Li2InGaSe2Te2 (space group C2) by SevenNet-l3i5 (machine-learned potential) (remark: without LO-TO splitting) => top zone-centre optical mode 315 cm⁻¹
Mn₂IrZn₂PtAl₂ (space group P-4m2) by DFT (PBEsol) (remark: without LO-TO splitting) => top zone-centre optical mode 318 cm⁻¹
NbMoF₆ (space group P4/mmm) by PET-OMat-S (machine-learned potential) (remark: without LO-TO splitting) => top zone-centre optical mode 542 cm⁻¹
Co₅Ir (space group P4/mmm) by MACE-MPA-0 (machine-learned potential) (remark: without LO-TO splitting) => top zone-centre optical mode 225 cm⁻¹
Fr2Pt2Br3Cl3 (space group R-3m) by PET-MAD-S 1.6 (machine-learned potential) (remark: without LO-TO splitting) => top zone-centre optical mode 236 cm⁻¹
Ni₂PdAl (space group P4/mmm) by SevenNet-0 (machine-learned potential) (remark: without LO-TO splitting) => top zone-centre optical mode 308 cm⁻¹
CsMg₄PAs₂ (space group P4/mmm) by HSE06 hybrid DFT (remark: without LO-TO splitting) => top zone-centre optical mode 325 cm⁻¹
W₆InSn (space group Pm-3) by SevenNet-l3i5 (machine-learned potential) (remark: without LO-TO splitting) => top zone-centre optical mode 220 cm⁻¹
Hf₂NbSb (space group P4/mmm) by DFT (PBEsol) (remark: without LO-TO splitting) => top zone-centre optical mode 205 cm⁻¹
BaNiSn2 (space group Cmcm) by SevenNet-l3i5 (machine-learned potential) (remark: without LO-TO splitting) => top zone-centre optical mode 166 cm⁻¹
ordered Ba₀.₅Sr₀.₅LiSb (space group P-3m1) by PET-MAD-S 1.6 (machine-learned potential) (remark: without LO-TO splitting) => top zone-centre optical mode 340 cm⁻¹
Ni3Ge4 (space group R-3m) by SevenNet-l3i5 (machine-learned potential) (remark: without LO-TO splitting) => top zone-centre optical mode 294 cm⁻¹
TiFe₂Zn (space group P4/mmm) by DFT (PBEsol) (remark: doubtful; without LO-TO splitting) => top zone-centre optical mode 284 cm⁻¹
CsNa2Cl3 (space group P-3m1) by HSE06 hybrid DFT (remark: without LO-TO splitting) => top zone-centre optical mode 211 cm⁻¹
Li4IrO4 (space group I4/m) by HISS (remark: not the ground state; without LO-TO splitting) => top zone-centre optical mode 789 cm⁻¹
LaAlSe₃ (space group Pm-3m) by DFT (PBEsol) (remark: without LO-TO splitting) => top zone-centre optical mode 321 cm⁻¹
Rb₂CaSnTe₄ (space group I-42m) by DFT (PBEsol) (remark: without LO-TO splitting) => top zone-centre optical mode 195 cm⁻¹
SrCd₅ (space group F-43m) by r2SCAN meta-GGA (remark: without LO-TO splitting) => top zone-centre optical mode 167 cm⁻¹
ZrMnNi6 (space group P4/mmm) by MACE-MPA-0 (machine-learned potential) (remark: without LO-TO splitting) => top zone-centre optical mode 257 cm⁻¹
La2PdHgSb2O2 (space group P-4m2) by MACE-MPA-0 (machine-learned potential) (remark: without LO-TO splitting) => top zone-centre optical mode 357 cm⁻¹
WNi₄Al (space group F-43m) by MACE-MPA-0 (machine-learned potential) (remark: without LO-TO splitting) => top zone-centre optical mode 384 cm⁻¹
VGaO3 (space group R3c) by MACE-MPA-0 (machine-learned potential) (remark: without LO-TO splitting) => top zone-centre optical mode 717 cm⁻¹
PtCu₆In (space group P-6m2) by PET-OMat-S (machine-learned potential) (remark: without LO-TO splitting) => top zone-centre optical mode 217 cm⁻¹
LaHfSbO₆ (space group P312) by BLYP (remark: without LO-TO splitting) => top zone-centre optical mode 618 cm⁻¹
Zr₄WMn₅ (space group P4/mmm) by DFT (PBEsol) (remark: without LO-TO splitting) => top zone-centre optical mode 288 cm⁻¹
LuAu₂ (space group P6/mmm), +1.2% uniaxial strain along [0001] by r2SCAN meta-GGA (remark: without LO-TO splitting) => top zone-centre optical mode 155 cm⁻¹
Cs2SrZn2S4 (space group C2/m) by DFT (PBEsol) (remark: without LO-TO splitting) => top zone-centre optical mode 315 cm⁻¹
Fe₂PdNi₅ (space group Pbam) by EAM (force field) (remark: without LO-TO splitting) => top zone-centre optical mode 290 cm⁻¹
ordered Zr₁.₅Ti₀.₅InC (space group P3m1) by DFT (PBEsol) (remark: without LO-TO splitting) => top zone-centre optical mode 602 cm⁻¹
MgGa2SnO6 (space group P-3m1) by MACE-MPA-0+D3(BJ) (machine-learned potential) (remark: without LO-TO splitting) => top zone-centre optical mode 741 cm⁻¹
carbonyl sulphide (COS) (space group R3m), at 2 GPa by PET-OMat-S+D3(BJ) (machine-learned potential) (remark: without LO-TO splitting) => top zone-centre optical mode 2030 cm⁻¹ [measured: COS (R3m): highest zone-centre phonon = 2004 cm⁻¹ (film, 65 K, infrared transmission at normal incidence)]
FeCoNi6 (space group P4/mmm) by DFT-LDA (remark: without LO-TO splitting) => top zone-centre optical mode 298 cm⁻¹